Computed values

We ran DFT-PBE on Cr9Sc2Y (R-3m) and found that its maximum site-projected spin moment is 0.000 μB.

When Sr3Co2O5F2 (I4/mmm) is calculated with DFT-r2SCAN, the maximum site-projected spin moment is 2.790 μB.

We ran PBE+U on VAg5MgO6 (P-31c) and found that its maximum site-projected spin moment is 0.000 μB.

When a 2D form of chromium(III) iodide is calculated with DFT (LDA), the maximum site-projected spin moment is 3.305 μB.

We ran SCAN on MoVS2Se2 (P-6m2) (-1.2% biaxial strain in the (0001) plane) and found that its maximum site-projected spin moment is 1.069 μB.

We ran DFT-PBE on CaTiCl5 (C2/c) and found that its maximum site-projected spin moment is 0.890 μB.

When CoMgCs2F6 (P4/mmm) is calculated with PBE+U, the maximum site-projected spin moment is 2.780 μB.

When manganese phosphorus trisulfide (C2/m) (+1.5% uniaxial strain along [010]) is calculated with rev-vdW-DF2, the maximum site-projected spin moment is 4.164 μB, the strain-induced change in total energy is 1.077 meV per atom and the uniaxial stress σ (positive in tension) is 1.255 GPa. In the lab, unstrained MnPS3 (monoclinic layered, antiferromagnetic, C2/m) shows an ordered moment of 4.43 μB (for Mn, neutron powder diffraction).

When Mn2CrSO7 (P21) is calculated with DFT-r2SCAN, the maximum site-projected spin moment is 4.520 μB.

When Pd2EuGe2 (P4/nmm) is calculated with revPBE, the maximum site-projected spin moment is 6.998 μB.

We ran DFT-PBE on Y4MnCuTi2O12 (P-1) (-3% biaxial strain in the (001) plane) and found that its maximum site-projected spin moment is 3.570 μB, its strain-induced change in total energy is 18.00 meV per atom and its mean in-plane stress σ∥ (positive = tensile) is -8.107 GPa.

When MnAgCsF6 (Imma) is calculated with PBE+U, the maximum site-projected spin moment is 3.600 μB.